Simulation summary

When RuPtPdNi [Pmmm] (in the unit cell of FePtPdNi) is calculated with DFT-PBEsol, the density of states within about 0.2 eV of the Fermi level is 1.519 states/eV per atom and the largest spin moment on one atom is 0.000 μB.
We ran DFT-PBEsol on CoNiCu [I4mm] and found that its net magnetic moment is 0.8 μB per atom.
When Sn2HfGeSi2N8 [Cm] (+1.6% uniaxial strain parallel to [001]) is calculated with HSE06@PBE, the calculated band gap is 2.1 eV.
When MoV4N5 [R-3m] (at p = 8 GPa) is calculated with DFT-PBEsol, the volume is 9 Å³ per atom.
When CaWO3 [Pm-3m] (at 6 GPa) is calculated with AM05, the density of states within about 0.2 eV of the Fermi level is 0.312 states/eV per atom.
When Al2NP [P-6m2] is calculated with PBE+D3(BJ), the lattice constant a is 3.654 Å, the lattice constant c is 5.514 Å, the density is 2.577 g/cm³ and the mean distance to the nearest neighbour is 2.110 Å.
We ran rev-vdW-DF2 on PbSnO2 [P4/nmm] and found that its volume is 19 Å³ per atom.
When Rb2PtH6 [Fm-3m] is calculated with DFT-PBEsol, the volume is 17 Å³ per atom.
We ran DFT-PBE on MgPtTiO4 [Imma] (remark: doubtful: it includes the strain energy of another functional's geometry) and found that its formation energy is -1.9 eV per atom.
We ran DFT-r2SCAN on CoF3 [Pm-3m] (remark: doubtful: it includes the strain energy of another functional's geometry) and found that its energy relative to the R-3c structure is 22.22 meV/atom.
We ran DFT-r2SCAN on ordered GaP0.2As0.8 [R3m] (+1.5% biaxial strain parallel to (0001), zero out-of-plane strain) and found that its hole mass (harmonic mean over directions) is 0.144 m_e, its energy relative to the unstrained cell is 5.464 meV/atom and its mean in-plane stress, positive in tension is 2.686 GPa.
We ran DFT-PBE on Sc2InGaN4 [I4/mmm] (+1.5% biaxial strain in the (001) plane) and found that its energy relative to the unstrained cell is 4.624 meV/atom and its mean in-plane stress, positive in tension is 4.354 GPa.
When Rb2ThF6 [P-62m] (in the unit cell of K2ThF6) is calculated with DFT-r2SCAN, the elastic constant C33 is 158.9 GPa, the elastic constant C44 is 25.76 GPa, the Poisson's ratio (Hill average) is 0.349, the longitudinal speed of sound in a polycrystal is 4.282 km/s, the transverse speed of sound in a polycrystal is 2.059 km/s and the elastic Debye temperature is 274.6 K.
When Ge3N4 [I-43d] is calculated with DFT-PBEsol (remark: doubtful: it includes the strain energy of another functional's geometry), the energy relative to the P31c structure is 50.85 meV/atom.
In the lab, SnO2 (tetragonal, P42/mnm) shows a formation enthalpy of -580.7 kJ/mol (298 K). When SnO2 [R32] is calculated with MACE-MPA-0 (machine-learned potential), the formation energy is -1.4 eV per atom.
Experimentally, WSe2 (P63/mmc) at ambient pressure has a smallest direct gap of 1.69 eV (0 K, reflectance of the A exciton). When 2H-WSe2 (at p = 6 GPa) is calculated with GFN1-xTB (tight binding), the calculated smallest direct gap is 1.840 eV.